Computed values

Task: estimate the DFT-PBEsol result for CuWMoAl (F-43m, no. 216).
Answer: average volume per atom 14 Å^3/atom

Q: What does DFT-PBEsol give for InGaN2 (P3m1) (+2.4% biaxial strain in the (0001) plane)?
A: The average volume per atom is 14 Å^3/atom.

Q: What does optB88-vdW give for gamma TiAl ((001) plane strained biaxially by +3%)?
A: The average volume per atom is 17 Å^3/atom.

Q: What does Tersoff (force field) give for SiGe (P-6m2, no. 187) ((0001) plane strained biaxially by +2.4%)?
A: The average volume per atom is 22 Å^3/atom.

Q: What does SCAN give for rock-salt LaSb (Fm-3m, no. 225)?
A: The average volume per atom is 35 Å^3/atom.
When LaSb (Fm-3m) is measured, the volume is 34.35 Å³/atom (diffraction).

Q: What does PBE+D3(BJ) give for antifluorite Be2C?
A: The average volume per atom is 7 Å^3/atom.
In experiments on it, the volume is 6.77 Å³/atom (diffraction).

Q: What does DFT-r2SCAN give for L11 PtCu (R-3m, no. 166) (at 15 GPa)?
A: The average volume per atom is 13 Å^3/atom.

Task: estimate the PET-OMAD-S (machine-learned potential) result for GeSi2 (P3m1, no. 156).
Answer: average volume per atom 21 Å^3/atom

Task: estimate the vdW-DF-C09 result for alpha′-Ag3In.
Answer: average volume per atom 18 Å^3/atom
When Ag3In (Pm-3m) is measured, the volume is 17.79 Å³/atom (diffraction).

Task: estimate the DFT-PBEsol result for wurtzite AlN (P63mc) (at 6 GPa).
Answer: average volume per atom 10 Å^3/atom
In the lab, AlN (P63mc) at ambient pressure shows a volume of 10.43 Å³/atom (diffraction).

Task: estimate the DFT-PBEsol result for Al2PSb (P3m1, no. 156) (at 1 GPa).
Answer: average volume per atom 24 Å^3/atom

Q: What does PET-OMAD-S (machine-learned potential) give for LiTaO3 (P6_322, no. 182)?
A: The average volume per atom is 10 Å^3/atom.
As measured, LiTaO3 (R3c) has a volume of 10.56 Å³/atom (diffraction).

Task: estimate the Stillinger-Weber (force field) result for CdS (Cmc21).
Answer: average volume per atom 25 Å^3/atom
In the lab, CdS (F-43m) shows a volume of 24.81 Å³/atom (diffraction).

Task: estimate the GFN1-xTB (tight binding) result for GeSiC2 (R3m, no. 160) ((0001) plane strained biaxially by +3%).
Answer: average volume per atom 13 Å^3/atom

Q: What does optB88-vdW give for GaAlP2 (P-4m2, no. 115) ((110) plane strained biaxially by +3.6%)?
A: The average volume per atom is 22 Å^3/atom.

Q: What does PET-OMAD-S (machine-learned potential) give for beta-LiAl (Fd-3m, no. 227)?
A: The average volume per atom is 16 Å^3/atom.

Q: What does EAM (force field) give for Nb (Im-3m, no. 229) (at 15 GPa)?
A: The average volume per atom is 17 Å^3/atom.
In the lab, Nb (Im-3m) at ambient pressure shows a volume of 18.07 Å³/atom (diffraction).

Task: estimate the DFT-PBE result for B2 CoAl (Pm-3m).
Answer: average volume per atom 12 Å^3/atom

Task: estimate the PET-OMAD-S (machine-learned potential) result for Hf3AlB8 (P6/mmm, no. 191).
Answer: average volume per atom 9 Å^3/atom

Task: estimate the DFT-PBEsol result for 3R-AgGaO2.
Answer: average volume per atom 12 Å^3/atom
Experiment gives AgGaO2 (Pna21) a volume of 13.59 Å³/atom (293 K, diffraction).

Q: What does PET-OMat-S (machine-learned potential) give for Li (Im-3m) (-2.25% biaxial strain in the (111) plane)?
A: The average volume per atom is 20 Å^3/atom.
In the lab, unstrained Li (Im-3m) shows a volume of 21.05 Å³/atom (20 K, diffraction).

Task: estimate the PET-OMat-S (machine-learned potential) result for NiAs-type NiTe (P63/mmc).
Answer: average volume per atom 18 Å^3/atom
As measured, NiTe (P63/mmc) has a volume of 18.15 Å³/atom (diffraction).

Q: What does DFT (LDA) give for half-Heusler LuPdSb?
A: The average volume per atom is 22 Å^3/atom.

Q: What does DFT (LDA) give for Ti2In (I4/mmm, no. 139)?
A: The average volume per atom is 17 Å^3/atom.

Q: What does DFT-PBEsol give for MgZn2O3 (I-4m2, no. 119) ((100) plane strained biaxially by -1%)?
A: The average volume per atom is 12 Å^3/atom.

Task: estimate the DFT-r2SCAN result for NaPd (Fd-3m, no. 227).
Answer: average volume per atom 18 Å^3/atom

Q: What does DFT-PBEsol give for GaAlN2 (P4/mmm) (at 5 GPa)?
A: The average volume per atom is 9 Å^3/atom.

Task: estimate the non-SCC DFTB (tight binding) result for SiO2 (Cc) (at 9 GPa).
Answer: average volume per atom 11 Å^3/atom
In the lab, SiO2 (Cc) at ambient pressure shows a volume of 14.74 Å³/atom (diffraction).

Task: estimate the DFT-PBE result for InAlN2 (R-3m, no. 166).
Answer: average volume per atom 11 Å^3/atom

Task: estimate the r²SCAN+SOC result for L12 Pt3Sn (Pm-3m, no. 221).
Answer: average volume per atom 16 Å^3/atom
When Pt3Sn (Pm-3m) is measured, the volume is 16.00 Å³/atom (diffraction).

Task: estimate the DFT-PBE result for nickeline (NiAs) (P63/mmc) (+2% biaxial strain in the (11-20) plane).
Answer: average volume per atom 15 Å^3/atom
When unstrained NiAs (P63/mmc) is measured, the volume is 14.07 Å³/atom (diffraction).

Q: What does PBE+D3(BJ) give for B1 BaTe (uniaxially strained by +1.5% along [001])?
A: The average volume per atom is 43 Å^3/atom.
Experiment gives unstrained BaTe (Fm-3m) a volume of 42.62 Å³/atom (diffraction).